* Li2HfCl6 (R-3), -3% uniaxial strain along [11-20], other dimensions held: HSE06+D3 (remark: without LO-TO splitting) top optical phonon 344 cm⁻¹
* MgGeP2 (I-42d): GGA-PBEsol (remark: without LO-TO splitting) top optical phonon 380 cm⁻¹
* Y6AlGaSe4 (C2/m), +1% biaxial strain in the (001) plane: PET-OMAD-S (machine-learned potential) (remark: without LO-TO splitting) top optical phonon 291 cm⁻¹
* Zr6PdSb (Pm-3): MACE-MPA-0 (machine-learned potential) (remark: without LO-TO splitting) top optical phonon 164 cm⁻¹
* SrAuCuSi2 (I-4m2), -1.6% uniaxial strain along [001]: r2SCAN meta-GGA (remark: without LO-TO splitting) top optical phonon 381 cm⁻¹
* YGaSe2 (R-3m): WC (remark: without LO-TO splitting) top optical phonon 208 cm⁻¹
* Cd5S3Te2 (I-4m2): GGA-PBEsol (remark: without LO-TO splitting) top optical phonon 267 cm⁻¹
* Al3PAsSb (P3m1), +2.4% biaxial strain in the (11-20) plane: r2SCAN meta-GGA (remark: without LO-TO splitting) top optical phonon 410 cm⁻¹
* InCuSn (F-43m): GGA-PBEsol (remark: without LO-TO splitting) top optical phonon 148 cm⁻¹
* Cs2TeCl2Br4 (I4/mmm): HSE06 hybrid DFT (remark: without LO-TO splitting) top optical phonon 259 cm⁻¹
* Hf4GaPb (I422): r2SCAN meta-GGA (remark: without LO-TO splitting) top optical phonon 239 cm⁻¹
* BaCaMg2 (P4/mmm), on the lattice of BaSrMg2: GGA-PBEsol (remark: without LO-TO splitting) top optical phonon 163 cm⁻¹
* TiO2(B) (C2/m), +0.5% uniaxial strain along [001]: r2SCAN meta-GGA (remark: without LO-TO splitting) top optical phonon 847 cm⁻¹ [observed: TiO2 (C2/m): highest zone-centre phonon 857 cm⁻¹ (nanostructure, Raman spectroscopy)]
* Hf2TiMnAl3 (P6mm), +1% uniaxial strain along [11-20]: r2SCAN meta-GGA (remark: doubtful; without LO-TO splitting) top optical phonon 468 cm⁻¹
* Co2In3 (P-3m1): PET-OMat-S (machine-learned potential) (remark: without LO-TO splitting) top optical phonon 216 cm⁻¹
* AgLa2Y (I-4m2): r2SCAN meta-GGA (remark: without LO-TO splitting) top optical phonon 114 cm⁻¹
* TiZnGa (P-6m2): HSEsol (remark: without LO-TO splitting) top optical phonon 272 cm⁻¹
* TiZrBi (I4/mmm): GGA-PBEsol (remark: without LO-TO splitting) top optical phonon 239 cm⁻¹
* Li2BaSrP2 (P-3m1): SevenNet-l3i5 (machine-learned potential) (remark: without LO-TO splitting) top optical phonon 356 cm⁻¹
* TlSnBr3 (R-3), on the lattice of TlSnCl3: DFT-LDA (remark: without LO-TO splitting) top optical phonon 162 cm⁻¹
* SrPdSb (P6_3/mmc): optB88-vdW (remark: without LO-TO splitting) top optical phonon 189 cm⁻¹
* SbI3Br2Cl6 (P-1), at 3 GPa: r²SCAN+D3(BJ) (remark: without LO-TO splitting) top optical phonon 376 cm⁻¹
* MgLaNi2P2 (P-3m1), -1.5% biaxial strain in the (11-20) plane, other dimensions held: MACE-MPA-0 (machine-learned potential) (remark: without LO-TO splitting) top optical phonon 316 cm⁻¹
* Sn3GeS2Se6 (P3m1): SevenNet-0+D3(BJ) (machine-learned potential) (remark: without LO-TO splitting) top optical phonon 277 cm⁻¹